First-principles data

Crystal	Space group	Case	Method	Remark	Net moment [μB/atom]	experiment
UAuP2	I4/mmm	-	DFT-PBEsol	doubtful	0.05	-
BaYMn4P4	P4/mmm	-	DFT (LDA)	-	0.16	-
UCu2P2O10	C2/m	+3% biaxial strain in the (010) plane	DFT-HSE06	-	0.00	-
Ru2FeAl	Fm-3m	-1.6% biaxial strain in the (110) plane	DFT-r2SCAN	not the ground state	0.80	-
NpSb	P4/mmm	-	WC	-	2.21	-
Mn4CoAl5	P4/mmm	+1% biaxial strain in the (001) plane	SOGGA11	-	0.90	-
VPt3	P6_3/mmc	spins alternating (0001) planes	DFT-PBEsol	-	0.00	VPt3 (Pm-3m): saturation moment per atom = 0.025 μB (4.2 K, high-field magnetization to 150 kOe)
FePt2Mn	Pmmm	-	HISS	not the ground state; doubtful: the cell isn't fully relaxed	2.15	-
MnFeS2	P-4m2	-	rev-vdW-DF2+SOC	doubtful: the run may have ended in a false, metastable or unconverged electronic or spin state	0.22	-
Cs3RhO4	I4/mmm	-	DFT-r2SCAN	-	0.25	-
Nb2WVS8	Pmm2	-	r²SCAN-L	doubtful	0.19	-
Au2MnSiS3Te	Cm	-	DFT-HSE06	-	0.62	-
BaCo2GaAs	Cmme	spins ferromagnetic	N12	-	0.02	-
FeIr2Ge	Fm-3m	-	DFT-PBEsol	-	0.90	-
C4H10Br2CuN10	P-1	at 4 GPa	HSE06+D3(BJ)	-	0.04	-
Ti6IrCo	I4/mmm	-	GAM	-	0.08	-
tetragonal spinel ZnV2O4	-	+2% biaxial strain in the (001) plane	DFT-PBEsol	-	0.00	-
Co2FeAl4	I4mm	-	r²SCAN+rVV10	-	0.50	-
Mn2Fe2Ni3	R3m	-	DFT-r2SCAN	-	1.92	-
barium iron tantalate	P4/mmm	+0.8% biaxial strain in the (001) plane	DFT-r2SCAN	not the ground state	0.48	-
Fe3Co4Sn2	P-3m1	-	AM05+SOC	-	1.47	-
CoSnF6	I4/m	spins ferromagnetic	DFT-r2SCAN	-	0.38	-
SrAu3Ni2	P6/mmm	-	PBEsol+SOC	-	0.04	-
Mo2Re2S3Te5	P3m1	at 1.5 GPa	DFT-r2SCAN	-	0.10	-